Computed values

Crystal	Symmetry	Method	Static k value	lab value
tetragonal scheelite BiVO4	I41/a	PBE+D3	55.9	BiVO4 (monoclinic scheelite): static permittivity 68 (ceramic, at microwave frequency)
B1 RbF	-	PBE	7.5	static permittivity 6.5 (table mostly at 300 K)
wurtzite ZnO	-	revPBE+D3	10.1	static permittivity 8.5 (300 K)
rock-salt LiBr	-	HSE06	17.2	static permittivity 13.2 (NaCl type, infrared reflectivity oscillator fit)
NaBrO3	P213	PBE+D3	6.2	static permittivity 5.7 (298 K, at 1 kHz, constant stress)
chalcostibite CuSbS2	-	r2SCAN+D4	22.6	static permittivity 100 (295 K, at 10 GHz, along chain axis)
zircon-type YVO4	-	PBE0	11.4	static permittivity 9.9 (polycrystal, microwave dielectric measurement)
rock-salt NaBr	Fm-3m	HSEsol	6.3	static permittivity 6.44 (298 K, at 1.6 kHz)
sillenite Bi12GeO20	-	r2SCAN+D4	35.0	static permittivity 38 (298 K, clamped)
LiI	Fm-3m	PBE	21.6	static permittivity 16.85
thortveitite-type Mn2P2O7	-	r2SCAN+U, with HSE06's ε∞	9.0	static permittivity 7.34 (ceramic, microwave frequency)
CdCl2-type NiI2	R-3m	PBE	8.8	static permittivity 6.2 (along c, infrared reflectivity)